1. Bi₂GeTe₄ (R3̄m): HSE06 theoretical min. direct gap 0.87 eV [experiment: band gap = 0.18 eV]
2. Mn₂NaSbTe (I4₁md): r²SCAN+rVV10 theoretical min. direct gap 1.20 eV
3. dipotassium tetrabromopalladate (P4/mmm): HSE06 theoretical min. direct gap 2.59 eV [experiment: optical gap = 1.82 eV (single crystal, 8 K, optical absorption)]
4. Cr₃FeO₈Zn₂ (R3̄m): r²SCAN+U theoretical min. direct gap 2.22 eV
5. Bi2SeS2 (Pnma): HSE06 theoretical min. direct gap 1.63 eV
6. Be₄MgO₅ (P2₁): r2SCAN theoretical min. direct gap 6.95 eV
7. In₄P₄SZn (R3m): HSE06 theoretical min. direct gap 1.37 eV
8. LiS₂Y (R3̄m): HSE06 theoretical min. direct gap 4.01 eV, mass density 3.28 g/cc, energy above the lowest-energy combination of other phases -42 meV atom⁻¹